Simulation summary

GFN1-xTB (tight binding) predicts that W2S3 (P21/m) (-0.5% biaxial strain in the (001) plane) has a volume of 17.0 Å³/atom.
HSE predicts that wurtzite-stannite Cu2ZnGeS4 (Pmn21) has a volume of 18.9 Å³/atom.
rVV10 predicts that Ta3TeSe5 (Cm) has a volume of 23.7 Å³/atom.
OFR2 predicts that PtMn5 (P-62m) has a volume of 11.1 Å³/atom.
GAM gives Sn3N4 (Pnma) a volume of 13.7 Å³/atom.
rev-vdW-DF2 predicts that Mo3TaSe7Te (P3m1) has a volume of 21.4 Å³/atom.
MACE-MPA-0 (machine-learned potential) predicts that ZnMg2S2Se (Cmc21) has a volume of 23.5 Å³/atom.
PET-OMat-S (machine-learned potential) gives Fe6HfGe6 (P6/mmm) (-1.6% (10-10) biaxial strain) a volume of 13.4 Å³/atom. In the lab, unstrained Fe6HfGe6 (P6/mmm) shows a volume of 13.47 Å³/atom (diffraction).